Task: estimate the SevenNet-0 (machine-learned potential) result for NbZr$_{4}$N$_{5}$ (space group Immm, #71).
Answer: lowest optical phonon at the zone centre (negative if imaginary) -98.42 cm⁻¹

Task: estimate the PBE result for TaAl (space group Cmmm, #65).
Answer: density of states within about 0.2 eV of the Fermi level 0.376 states/eV per atom and mean Fermi velocity 5.553 10⁵ m/s

Task: estimate the LDA result for CdHg$_{2}$Zn$_{5}$Te$_{8}$ (space group Pm, #6).
Answer: electron effective mass 0.05 m_e

Q: What does HSE06@PBE give for Ge2N2O (space group Cmc21)?
A: The computed band gap is 4.00 eV.

Task: estimate the HSE06@PBE result for a nanosheet of InGaTe$_{2}$.
Answer: electron affinity 3.97 eV

Q: What does HSE06@PBE give for Mg$_{2}$SnGeO$_{6}$ (space group R3, #146)?
A: The computed band gap is 4.63 eV.

Q: What does r2SCAN give for B$_{3}$Ta$_{3}$N$_{8}$ (space group P$\bar{6}$, #174) (remark: doubtful)?
A: The hole mass (harmonic mean over directions) is 1.345 m_e.

Q: What does PBE give for MgCd2Zn2S5 (space group R3m) (at 6 GPa)?
A: The volume is 21.1 Å³/atom.

Q: What does PET-MAD-S 1.6+D3(BJ) (machine-learned potential) give for Ga$_{3}$InSb$_{4}$ (space group P3m1, #156)?
A: The volume is 29.9 Å³/atom.

Q: What does SevenNet-0 (machine-learned potential) give for Sn (space group P6$_{3}$/mmc, #194)?
A: The volume is 36.7 Å³/atom.
As measured, Sn (I41/amd) has a volume of 27.05 Å³/atom (diffraction).

Q: What does r2SCAN give for CuPt (space group P4/mmm, #123) (P = 6 GPa)?
A: The mean Fermi velocity is 4.504 10⁵ m/s.

Q: What does PBE+D3(BJ) give for MgGeO$_{2}$ (space group Amm2, #38)?
A: The formation energy is -1.74 eV/atom.

Q: What does PBEsol give for InGaAsP (space group R3m, #160)?
A: The density is 5.016 g/cm³, the mean distance to the nearest neighbour is 2.469 Å, the lattice constant a is 4.068 Å, the lattice constant c is 20.12 Å and the mean distance from the P site to its 4 nearest neighbours is 2.474 Å.

Q: What does PBE give for HfTi$_{2}$ZrN$_{4}$ (space group P2/m, #10)?
A: The mean distance from the Zr site to its 6 nearest neighbours is 2.255 Å.

Task: estimate the PET-MAD-S 1.6 (machine-learned potential) result for W2V2Ge3Si5 (space group Pm).
Answer: volume 13.6 Å³/atom

Task: estimate the PBE result for RuFe (space group Cmmm, #65) (P = 16 GPa).
Answer: magnetic moment 1.49 μB/atom

Q: What does HSE06 give for LiBeP (space group P4/nmm) (+0.5% biaxial strain in the (001) plane)?
A: The computed smallest direct gap is 2.318 eV.

Task: estimate the HSE06@PBE result for Mg3ZnSe4 (space group P3m1).
Answer: computed smallest direct gap 3.059 eV

Q: What does PBE give for InSb (space group Pmmn) (+0.5% biaxial strain in the (100) plane)?
A: The lattice constant a is 4.303 Å, the lattice constant b is 6.072 Å, the lattice constant c is 4.451 Å, the density is 6.757 g/cm³, the mean distance to the nearest neighbour is 3.061 Å and the shortest distance from Sb to its first shell of neighbours is 3.061 Å.
Experiment gives unstrained InSb (F-43m) a density of 5.8 g/cm³.

Q: What does PBE give for B3N2P (space group Imm2) (+1.5% shear strain between [001] and [100]) (remark: without LO-TO splitting)?
A: The highest zone-center phonon is 985 cm-1.

Task: estimate the PBEsol result for TaNb7C8 (space group P2/m) (-1% biaxial strain in the (001) plane).
Answer: density of states within about 0.4 eV of the Fermi level 0.347 states/eV per atom, energy relative to the unstrained cell 4.480 meV/atom and mean in-plane stress, positive in tension -6.442 GPa

Q: What does HSEsol give for a sheet of ZrS2?
A: The computed band gap is 2.01 eV.

Task: estimate the PET-OMAD-S (machine-learned potential) result for BaMoS4 (space group I41/a).
Answer: volume 27.1 Å³/atom

Task: estimate the r2SCAN result for ErGa$_{3}$ (space group Pm$\bar{3}$m, #221) (P = 10 GPa).
Answer: computed band gap 0.00 eV

Task: estimate the HSE06@PBE result for forsterite (Mg$_{2}$SiO$_{4}$) (+0.75% [100] uniaxial strain).
Answer: computed band gap 6.71 eV
When unstrained Mg2SiO4 (forsterite, Pnma) is measured, the band gap is 8.7 eV (300 K, normal-incidence specular reflectance).

Q: What does PBE give for Mg$_{6}$CdZnO$_{8}$ (space group P4/mmm, #123) (+1.5% equibiaxial strain in (001), other strain components zero)?
A: The mean distance to the nearest neighbour is 2.130 Å, the shortest distance from O to its first shell of neighbours is 2.024 Å and the longest distance from O to its first shell of neighbours is 2.316 Å.

Task: estimate the PBE result for PbSi$_{4}$CGe$_{4}$ (space group R3m, #160).
Answer: density 4.849 g/cm³, mean distance to the nearest neighbour 2.318 Å, lattice constant a 3.589 Å, lattice constant c 57.28 Å and mean distance from the Pb site to its first shell of neighbours 2.484 Å

Q: What does r2SCAN+D3(BJ) give for Sb$_{2}$Te$_{3}$ (space group R$\bar{3}$m, #166) (+2% equibiaxial strain in (0001), other strain components zero)?
A: The computed smallest direct gap is 0.308 eV.

Q: What does rVV10 give for GeBi$_{2}$In$_{2}$Te$_{7}$ (space group P$\bar{3}$m1, #164)?
A: The density is 6.692 g/cm³, the mean distance to the nearest neighbour is 3.056 Å, the lattice constant a is 4.407 Å, the lattice constant c is 23.80 Å and the mean distance from the In site to its 6 nearest neighbours is 3.101 Å.

Task: estimate the r2SCAN result for cubic PbZrO$_{3}$.
Answer: electron effective mass 0.29 m_e

Task: estimate the LDA result for YGa$_{2}$AlN$_{4}$ (space group P2/m, #10).
Answer: density 6.290 g/cm³, mean distance to the nearest neighbour 2.073 Å, lattice constant a 5.221 Å, lattice constant b 3.121 Å, lattice constant c 5.296 Å and β of the conventional cell 107.7 °

Task: estimate the PET-OMat-S (machine-learned potential) result for TaVCSi (space group R3m, #160).
Answer: volume 12.9 Å³/atom